First-principles data

## Sr5As2O2 (space group Pbam)
DFT-r2SCAN results
volume per atom: 25.5 Å3/atom

## CrGe4 (space group P-3m1)
DFT-r2SCAN results
volume per atom: 21.0 Å3/atom

## Fe3NS2 (space group I-4m2)
DFT-r2SCAN results
volume per atom: 15.5 Å3/atom

## CoY2Se2F4 (space group Cm)
r2SCAN+rVV10 results
volume per atom: 15.7 Å3/atom

## Mo2AlFeNa2O10 (space group P-1)
r2SCAN+U results
volume per atom: 12.1 Å3/atom

## In3N (space group P3m1)
DFT-r2SCAN results
volume per atom: 21.2 Å3/atom

## BaSnRuO5 (space group R3m)
DFT-r2SCAN results
volume per atom: 12.8 Å3/atom

## CsPO3 (space group Pma2)
r2SCAN0 results
volume per atom: 19.3 Å3/atom

## MnP-type RhSb
DFT-r2SCAN results
volume per atom: 18.6 Å3/atom
lab value: volume 18.26 Å³/atom (diffraction)

## MoTaHfSe6 (space group P63/m)
r2SCAN+rVV10 results
volume per atom: 22.8 Å3/atom

## TiCrF7 (space group C2221)
r2SCAN+U+rVV10 results
volume per atom: 11.6 Å3/atom

## Be7Zn7Se10S4 (space group Fdd2)
DFT-r2SCAN results
volume per atom: 18.9 Å3/atom